PBE predicts that W$_2$Co$_2$CuAl$_3$ (Pmmm) (under 8 GPa) has a density of states within about 0.2 eV of the Fermi level of 0.739 states/eV per atom.
PBEsol gives R8 germanium (remark: doubtful) a density of states within about 0.2 eV of the Fermi level of 0.130 states/eV per atom.
PBEsol gives a sheet of FeCoO4 (+1% biaxial strain in its plane) a density of states within about 0.2 eV of the Fermi level of 0.615 states/eV per atom, a spin polarisation near the Fermi level of -82.47 %, a largest spin moment on one atom of 1.896 μB, an energy relative to the unstrained cell of 2.089 meV/atom and a mean in-plane stress, positive in tension of 1.502 N/m.
PBEsol predicts that Hf$_2$Zr$_2$CN$_3$ (Imm2) ((010) biaxial strain, ε = +1%) has a density of states within about 0.2 eV of the Fermi level of 0.270 states/eV per atom, an energy relative to the unstrained cell of 4.527 meV/atom and a mean in-plane stress, positive in tension of 6.173 GPa.
PBEsol gives Ba2CoMoO6 (Fm-3m) (+1% biaxial strain in the (001) plane) a density of states within about 0.2 eV of the Fermi level of 0.425 states/eV per atom, a spin polarisation near the Fermi level of -99.90 %, a largest spin moment on one atom of 2.555 μB, an energy relative to the unstrained cell of 1.234 meV/atom and a mean in-plane stress, positive in tension of 1.763 GPa. In experiments on unstrained Ba2CoMoO6 (Fm-3m), the ordered moment is 2 μB (for Co, 4 K, neutron diffraction).
PBE gives Zr$_2$VRu$_3$Si$_3$ (Amm2) ((001) biaxial strain, ε = +1%) a density of states within about 0.2 eV of the Fermi level of 0.623 states/eV per atom, a spin polarisation near the Fermi level of 20.47 % and a largest spin moment on one atom of 0.966 μB.
TPSS gives Hf2NbMoSi4 (Pmmm) a density of states within about 0.2 eV of the Fermi level of 0.629 states/eV per atom.
PBE gives Co3PbN (Pm-3m) a density of states within about 0.2 eV of the Fermi level of 0.563 states/eV per atom, a spin polarisation near the Fermi level of -40.69 % and a largest spin moment on one atom of 1.291 μB.